Simulation summary

We ran r2SCAN meta-GGA on Li<sub>2</sub>MnOS (P4/mmm, #123) and found that its ρ<sub>calc</sub> is 3.22 g/cm3, its energy relative to competing phases is 12 meV/atom and its cohesive energy per atom is 4.09 eV atom⁻¹.
When IO2 (P21/c) is calculated with r2SCAN+rVV10, the average volume per atom is 15.8 Å³/atom. When it is measured, the volume is 16.22 Å³/atom (298 K, diffraction).
When Cr<sub>2</sub>(CN<sub>2</sub>)<sub>3</sub> (R-3c, #167) is calculated with r2SCAN meta-GGA, the ρ<sub>calc</sub> is 3.05 g/cm3, the energy relative to competing phases is 51 meV/atom and the cohesive energy per atom is 5.59 eV atom⁻¹.
When Na<sub>2</sub>Ti<sub>2</sub>TeO<sub>8</sub> (Pnnm, #58) is calculated with r2SCAN+rVV10, the average volume per atom is 12.7 Å³/atom.
We ran r2SCAN meta-GGA on Rb2OsTaO6 (Fm-3m) and found that its largest site-resolved magnetic moment is 1.17 μ_B, its μ<sub>0M</sub> is 0.00 T and its energy change from FM to the most stable non-FM ordering is -194 meV per magnetic atom.
We ran r2SCAN+U on Cs4Fe3I5O24 (P2/m) and found that its shear modulus G is 61 GPa and its Young's modulus is 150 GPa.
When Sc2Ta3N5 (P-6m2) is calculated with r2SCAN meta-GGA, the average volume per atom is 10.7 Å³/atom.
When Rb2Hg2Te3 (I4/mmm) (no spin) is calculated with HSEsol, the ρ<sub>calc</sub> is 6.41 g/cm3.